Calculated properties

V3TiO8 (Cm), neutral vacant vanadium site (Va_{V}) (11-fold site), 36-atom cell, chemical potentials of the pure elements
functional: DFT (PBE)
formation energy E_f: 4.72 eV

(1 0 0) Cu6Pt surface (C2/m), 12.9 Å thick film
functional: DFT (PBE)
WF: 4.60 eV

(11-20) rhombohedral germanium(II) telluride surface, 8.3 Å thick film
functional: RPBE
CBM depth below vacuum: 3.68 eV
observed: GeTe (R3m): electron affinity = 4.2 eV (2e+20 carriers per cm³, from Al-Al2O3-GeTe junction, tunnelling)

Pt3SrBa2Sb3 (R32)
functional: DFT (PBEsol)
average volume per atom: 28.0 Å3/atom

rutile GeO2 (P42/mnm), (100) surface, 20.1 Å film
functional: DFT (PBE)
ionization potential: 8.19 eV

ordered In0.5Al0.5P0.5As0.5 (R3m), neutral vacant In site (Va_{In}), 28-atom cell, chemical potentials of the pure elements
functional: PET-OMat-S (machine-learned potential)
formation energy E_f: 2.55 eV

W2MoReS8 (Pmm2)
functional: rev-vdW-DF2
N(E) within ~0.4 eV of EF: 0.231 states/eV per atom

NaLaHf2O6 (Imm2)
functional: DFT (PBEsol)
formation energy from the elements: -3.38 eV atom⁻¹

ordered Mg2Ge0.5Si0.5O4 (Ima2), neutral vacant Mg site (Va_{Mg}) (site 3 of 4), simulation box of 28 atoms
functional: DFT (PBE)
total spin moment per cell: 2 Bohr magnetons
largest on-site spin moment: 0.433 Bohr magnetons

(0 1 0) ordered Sn0.5Ge0.5O2 surface (Cmmm), 13.3 Å thick film
functional: DFT (PBE)
CBM depth below vacuum: 6.62 eV

BiSb3STe5 (Cm), neutral vacant Te site (Va_{Te}) (site 2 of 5), simulation box of 30 atoms
functional: PBE+D3(BJ)
mean outward displacement of first-shell atoms from the defect site: -0.157 Å
maximum host-atom displacement: 0.202 Å

Al3Ga2ScN6 (C2/m)
functional: DFT (PBE)
average high-frequency dielectric constant: 7.069

Zn3PrSi2 (P6/mmm)
functional: r2SCAN+D4
N(E) within ~0.4 eV of EF: 0.731 states/eV per atom
spin polarization P close to the Fermi level: 42.15 %
largest on-site spin moment: 2.104 Bohr magnetons

(10-10) Ta2HfC3 surface (P-3m1), 11.0 Å thick film
functional: revPBE
remark: doubtful: it includes the strain energy of another functional's geometry
surface formation energy: 3.70 J m-2

alpha-lithium iodate, substitutional N on the O site (N_{O}), 5.56% N substitution
functional: PBE+D3(BJ)
total spin moment per cell: 1 Bohr magnetons
largest on-site spin moment: 0.868 Bohr magnetons

zinc telluride, (10-10) film, approximately 11 Å thick, with Se on the outermost Te sites
functional: DFT (PBE)
CBM depth below vacuum: 3.79 eV

AlNi4La (P-6m2), substitutional In on the Al site (In_{Al}), 1-in-6 replacement
functional: r2SCAN meta-GGA
remark: doubtful: it includes the strain energy of another functional's geometry
energy of substitution: 1.02 eV

(0 0 1) NiSeS surface (P21/c), 11.4 Å thick film
functional: DFT (PBEsol)
WF: 4.91 eV

briartite (FeCu2GeS4)
functional: r2SCAN meta-GGA
N(E) within ~0.4 eV of EF: 0.123 states/eV per atom
spin polarization P close to the Fermi level: -41.61 %
largest on-site spin moment: 3.260 Bohr magnetons
observed: ordered moment = 3.5 μB (for Fe, 4.2 K, powder neutron diffraction)

ordered Zn0.25Cd0.75Te (P-43m)
functional: bond-order (force field)
Voigt–Reuss–Hill shear modulus: 18.13 GPa
modulus of elasticity (Hill average): 47.20 GPa
mixing enthalpy with respect to F-43m CdTe and F-43m ZnTe: 10.14 meV atom⁻¹
νH: 0.302
polycrystalline P-wave velocity: 3.298 km s⁻¹
S-wave velocity of the polycrystalline material: 1.756 km s⁻¹

ordered Sn0.25Ge0.625Si0.125 (R3m), neutral antisite Ge on the Sn sublattice (Ge_{Sn}) (next to 4 Ge), 32-atom cell, chemical potentials of the pure elements
functional: r2SCAN meta-GGA
formation energy E_f: -0.13 eV

Eu3Sb5O12 (I-43m)
functional: DFT (PBEsol)
lattice parameter a: 10.84 Å
observed: a = 11.036 Å (diffraction)

ordered Sc0.6Al0.4N (R-3m), neutral vacant Sc site (Va_{Sc}) (site 1 of 2), simulation box of 40 atoms
functional: PBE0
remark: doubtful: the moment doesn't fit the electron count, so bands are partly filled on this k-mesh
calculated largest eigenvalue gap in the neighborhood of the Fermi level: 1.652 eV
calculated HOMO-LUMO energy gap ΔEHL: 0.000 eV
total spin moment per cell: 1.25 Bohr magnetons
largest on-site spin moment: 0.248 Bohr magnetons

ordered Hf0.5Ti0.5Si2 (Amm2), neutral vacant Si site (Va_{Si}) (site 2 of 4), simulation box of 30 atoms
functional: DFT (PBEsol)
N(E) within ~0.4 eV of EF: 0.287 states/eV per atom